Calculated properties

Within LDA, F replacing O (site 2 of 2) in HgNaPO4 (space group Cmcm, no. 63) (1 out of 16) is found to have a computed maximum gap around the Fermi energy of 1.835 eV and a computed energy of the lowest unoccupied state relative to the highest occupied state of 0.000 eV.
Sb replacing Nb in lithium niobite (NbLiO2) (1 out of 8) was studied in LDA, where its computed maximum gap around the Fermi energy equals 1.026 eV and its computed energy of the lowest unoccupied state relative to the highest occupied state equals 0.000 eV.
Within r2SCAN+D3(BJ), PtHf2S6 (space group P-3m1, no. 164) is found to have a computed maximum gap around the Fermi energy of 1.042 eV and a computed energy of the lowest unoccupied state relative to the highest occupied state of 1.042 eV.
Within HSE06, a neutral Sc-on-Ag antisite in AgScRb2F6 (space group R-3, no. 148) (40-atom simulation cell) (remark: doubtful: the moment doesn't fit the electron count, so bands are partly filled on this k-mesh) is found to have a computed maximum gap around the Fermi energy of 4.239 eV, a computed energy of the lowest unoccupied state relative to the highest occupied state of 0.000 eV, a net magnetic moment of the simulation cell (spin only) of 1 Bohr magnetons and a largest local magnetic moment (spin contribution) of 0.691 Bohr magnetons.
In7PAs6 (space group P1, no. 1) was studied in r2SCAN, where its computed maximum gap around the Fermi energy equals 0.203 eV and its computed energy of the lowest unoccupied state relative to the highest occupied state equals 0.203 eV.
When undoped Cu2MgSiS4 (Pmn21) is measured, the band gap is 3.2 eV (powder, UV/Vis/NIR diffuse reflectance). Ag replacing Cu in wurtzite-stannite Cu2MgSiS4 (1 out of 8) was studied in HSE06, where its computed maximum gap around the Fermi energy equals 3.031 eV and its computed energy of the lowest unoccupied state relative to the highest occupied state equals 3.031 eV.
Zn2CdMgO4 (space group P2/m, no. 10) was studied in MS1, where its computed maximum gap around the Fermi energy equals 0.900 eV and its computed energy of the lowest unoccupied state relative to the highest occupied state equals 0.900 eV.
Within HSE06, P replacing N (4-fold site) in Ca3Li4Si2N6 (space group C2/m, no. 12) (1 out of 12) is found to have a computed maximum gap around the Fermi energy of 3.210 eV and a computed energy of the lowest unoccupied state relative to the highest occupied state of 3.210 eV.
Y replacing La in RuLaBa2O6 (space group R-3, no. 148) (1 out of 4) was studied in HSE06 (remark: not the ground state), where its computed maximum gap around the Fermi energy equals 2.114 eV, its computed energy of the lowest unoccupied state relative to the highest occupied state equals 2.114 eV, its net magnetic moment of the simulation cell (spin only) equals 12 Bohr magnetons and its largest local magnetic moment (spin contribution) equals 1.904 Bohr magnetons.
A neutral Se vacancy (site 4 of 4) in Zn3SSe2 (space group Cm, no. 8) (36-atom simulation cell) was studied in HSE06, where its computed maximum gap around the Fermi energy equals 2.589 eV and its computed energy of the lowest unoccupied state relative to the highest occupied state equals 2.589 eV.
Ag replacing Na (site 1 of 2) in CdPbNa2Cl6 (space group R3, no. 146) (1 out of 8) was studied in HSE06, where its computed maximum gap around the Fermi energy equals 4.425 eV and its computed energy of the lowest unoccupied state relative to the highest occupied state equals 4.425 eV.
Bi replacing Hg (site 1 of 4) in Hg4Cd3MgTe8 (space group Pm, no. 6) (1 out of 8) was studied in r2SCAN+rVV10, where its computed maximum gap around the Fermi energy equals 0.560 eV and its computed energy of the lowest unoccupied state relative to the highest occupied state equals 0.000 eV.
Sr3CuPtO6 (space group C2/c) was studied in r2SCAN+rVV10 (remark: not the ground state), where its computed maximum gap around the Fermi energy equals 1.105 eV and its computed energy of the lowest unoccupied state relative to the highest occupied state equals 1.076 eV.
Within TASK, HgCd2Te3 (space group Pmn21, no. 31) is found to have a computed maximum gap around the Fermi energy of 0.916 eV and a computed energy of the lowest unoccupied state relative to the highest occupied state of 0.916 eV.
Within B1WC, PtSn3S6Te2 (space group Cm, no. 8) is found to have a computed maximum gap around the Fermi energy of 0.775 eV and a computed energy of the lowest unoccupied state relative to the highest occupied state of 0.775 eV.
Ge replacing Al (site 2 of 3) in Al5InAs6 (space group P-4m2, no. 115) (10% Ge-doped) was studied in HSE06, where its computed maximum gap around the Fermi energy equals 1.097 eV and its computed energy of the lowest unoccupied state relative to the highest occupied state equals 0.000 eV.
Within PBEsol+U, Re replacing Ni in NiBa3O4 (space group R-3c, no. 167) (1 out of 4) is found to have a computed maximum gap around the Fermi energy of 0.640 eV and a computed energy of the lowest unoccupied state relative to the highest occupied state of 0.039 eV.
A neutral native S interstitial in MoW3S5Te3 (space group Pm, no. 6) (24-atom simulation cell) was studied in HSE06, where its computed maximum gap around the Fermi energy equals 0.218 eV and its computed energy of the lowest unoccupied state relative to the highest occupied state equals 0.218 eV.
Experiment gives undoped TeO2 (P41212) a band gap of 3.58 eV (powder, 295 K, diffuse reflectance). Within r2SCAN, Ir replacing Te in alpha-TeO2 (space group P41212, no. 92) (12.5% Ir-doped) (remark: doubtful) is found to have a computed maximum gap around the Fermi energy of 1.605 eV and a computed energy of the lowest unoccupied state relative to the highest occupied state of 0.000 eV.
Within r2SCAN+D3(BJ)+SOC, Al2Ga3BAs6 (space group P1, no. 1) is found to have a computed maximum gap around the Fermi energy of 0.597 eV and a computed energy of the lowest unoccupied state relative to the highest occupied state of 0.597 eV.
Experiment gives MgWO4 (P2/c) a band gap of 4.06 eV (wolframite, monoclinic). wolframite-type MgWO4 (space group P2/c) was studied in MS0, where its computed maximum gap around the Fermi energy equals 3.728 eV and its computed energy of the lowest unoccupied state relative to the highest occupied state equals 3.728 eV.
Experiment gives undoped BaZrO3 (Pm-3m) a band gap of 4.97 eV (powder, 295 K, diffuse reflectance). Ge substituting for O (4-fold site) in BaZrO3 (space group I4/mcm) (1 in 24) was studied in PBEsol, where its computed maximum gap around the Fermi energy equals 1.402 eV and its computed energy of the lowest unoccupied state relative to the highest occupied state equals 0.376 eV.
Within HSE06, Al replacing Ge (site 2 of 6) in Ge8S3Se3Te2 (space group Cm, no. 8) (1 out of 16) is found to have a computed maximum gap around the Fermi energy of 0.571 eV, a computed energy of the lowest unoccupied state relative to the highest occupied state of 0.571 eV, a net magnetic moment of the simulation cell (spin only) of 1 Bohr magnetons and a largest local magnetic moment (spin contribution) of 0.239 Bohr magnetons.
Within HISS, a neutral Al-on-As antisite in AlGa3P2As2 (space group Cmm2, no. 35) (32-atom simulation cell) is found to have a computed maximum gap around the Fermi energy of 0.272 eV, a computed energy of the lowest unoccupied state relative to the highest occupied state of 0.134 eV and a largest local magnetic moment (spin contribution) of 0.297 Bohr magnetons.